{"compound": "Nb3VAu3", "space_group": "P-6m2", "method": "DFT (r2SCAN)", "remark": "not the ground state", "density [g/cm³]": 12.36, "mean distance to the nearest neighbour [Å]": 2.648, "lattice constant a [Å]": 5.318, "lattice constant c [Å]": 5.051, "mean distance from Nb to its nearest neighbour [Å]": 2.535, "mean distance from V to its nearest neighbour [Å]": 2.956}
{"compound": "Ni2LaBaP2", "space_group": "P-3m1", "method": "DFT (PBEsol)", "lowest optical phonon at the zone centre (negative if imaginary) [cm⁻¹]": 75.25}
{"compound": "AlSiS", "space_group": "R-3m", "system": "at 4 GPa", "method": "HSE06+D3(BJ)", "calculated smallest direct gap [eV]": 2.476}
{"compound": "H4PF", "space_group": "P-43m", "method": "DFT (r2SCAN)", "remark": "doubtful: two programs disagree under PBEsol", "static dielectric constant": 39.3}
{"compound": "low cristobalite (SiO2)", "system": "ε_biax = +1% in the (001) plane, all other strains zero", "experimental value": "unstrained SiO2 (P42/mnm): optical gap 8.75 eV (single crystal, 290 K, optical absorption threshold)", "method": "GW (G0W0 from HSE06)", "calculated smallest direct gap [eV]": 9.103}
{"compound": "Pd2LaSbAs", "space_group": "Cmcm", "method": "DFT (r2SCAN)", "calculated band gap [eV]": 0.00}
{"compound": "PtCs2Cl2Br2", "space_group": "Pmm2", "method": "DFT (r2SCAN)", "volume [Å³ per atom]": 39.8}
{"compound": "YScHf2Ag2", "space_group": "P-1", "method": "DFT (r2SCAN)", "volume [Å³ per atom]": 22.0}